Compound; Symmetry; Case; observed; Theory; Remark; Result
monoclinic Ca₆SeTe₂S₃; C2; -; -; r2SCAN meta-GGA; -; ΔH_f -2.20 eV/atom
Ag3SnSe3; R-3; -; -; GGA-PBEsol; -; average DOS within approximately ±0.4 eV of the Fermi level 0.313 states/eV per atom
HfZr3CN3; P4mm; (110) surface, 6.9 Å film; -; r2SCAN+SOC; -; average DOS within approximately ±0.2 eV of the Fermi level 0.218 states/eV per atom
orthorhombic Mg₃CdZn₂O₆; Pmm2; -; -; CAM-B3LYP; -; "calculated largest energy gap near the Fermi level 5.812 eV; calculated energy of the lowest unoccupied state relative to the highest occupied state 5.812 eV"
CsSnSb; C2/m; -; -; DFT-LDA; -; average DOS within approximately ±0.4 eV of the Fermi level 0.237 states/eV per atom
trigonal Mg₂YAs₂; P3̄m1; -; -; HSEsol; -; average DOS within approximately ±0.2 eV of the Fermi level 0.279 states/eV per atom
rhombohedral CaSn₂Bi₂ (101̄1); R3̄m; 11.6 Å thick film; -; TM; -; vacuum work function 4.19 eV
triclinic ZnGaAlSe₃Te; P1; antimony-for-tellurium substitution, 1-in-5 replacement; -; HSE06 hybrid DFT; -; "lattice parameter a 5.706 Å; b lattice parameter 5.738 Å; lattice constant c 6.769 Å; average nearest-neighbor distance at the 3-coordinate dopant site 2.622 Å; relative change in volume per atom 0.294 %"
rhombohedral Ti₂RhN; R3̄m; -; -; HSE06 hybrid DFT; -; "average DOS within approximately ±0.2 eV of the Fermi level 0.602 states/eV per atom; ⟨v_F⟩ 3.930 10⁵ m/s"
rhombohedral Zn₃InFeO₆; R3m; neutral vacancy on the oxygen sublattice (site 4 of 6), pure-element reservoirs, 33-atom supercell; -; GGA-PBEsol; not the ground state; defect formation enthalpy ΔH_f 3.73 eV
monoclinic Ba₂SrAl₂As₄ (010); C2/m; 8.3 Å thick film; -; HSE12s; doubtful: it includes the strain energy of another functional's geometry; E_surf 0.83 J/m2
orthorhombic Pd₂B (110); Pnnm; 10.4 Å thick film; -; r2SCAN+SOC; -; average DOS within approximately ±0.2 eV of the Fermi level 0.271 states/eV per atom
monoclinic Ba₂TaN₃; C2/c; -; -; OFR2; -; calculated E_gap 2.10 eV
orthorhombic MnFe₃Co₃; Fmm2; -; -; PBEsol+DMFT; -; calculated E_gap 0.00 eV
stannite Cu2CdGeSe4; I-42m; Br substituting for Se, 1 in 16; undoped Cu2CdGeSe4 (tetragonal stannite, I-42m): band gap 1.2 eV (single crystal, 300 K, optical absorption); HSE06 hybrid DFT; doubtful; calculated largest energy gap near the Fermi level 0.392 eV
orthorhombic WMn₂Si; Cmmm; -; -; HSEsol; -; bulk modulus B 316 GPa
orthorhombic Li₂SiO₃ (110); Cmc2₁; 9.3 Å thick film; -; PBE0@PBE; -; calculated min. direct gap 6.590 eV
ZnSe; Cm; Cd substituting for Zn (site 3 of 6), 1 in 18; undoped ZnSe (F-43m): band gap 2.58 eV (298 K, direct); HSE06 hybrid DFT; -; "calculated largest energy gap near the Fermi level 2.346 eV; calculated energy of the lowest unoccupied state relative to the highest occupied state 2.346 eV"
anti-rutile Ti₂N; -; tungsten-for-titanium substitution, 1-in-16 replacement; -; r2SCAN+SOC; -; average DOS within approximately ±0.4 eV of the Fermi level 0.466 states/eV per atom
monoclinic Pb₄SnSe₂Te₃; C2/m; -; -; SevenNet-l3i5 (machine-learned potential); -; V/N 32.6 Å³ per atom
monoclinic Ca₃Hf₂ZrAs₆; C2/m; neutral vacancy on the hafnium sublattice, calculated in a cell of 36 atoms; -; r2SCAN meta-GGA; -; average DOS within approximately ±0.4 eV of the Fermi level 0.298 states/eV per atom
tetragonal CsSrTeF; P4/nmm; -; -; vdW-DF3-opt2; -; "G_VRH 10.21 GPa; Young's modulus (Voigt–Reuss–Hill average) 27.31 GPa; elastic constant C11 35.06 GPa; elastic constant C12 24.96 GPa; elastic constant C13 18.71 GPa; elastic constant C33 60.00 GPa"
tetragonal NpOSe; P4/nmm; arsenic-for-selenium substitution, 1-in-8 replacement; -; HSE06 hybrid DFT; -; "net spin magnetisation per cell 23.25 μB; maximum local spin moment 2.845 μB"
hexagonal MgNi₃ (0001); P6₃/mmc; 6.2 Å thick film; -; r2SCAN meta-GGA; doubtful; total magnetic moment per atom 0.40 μB per atom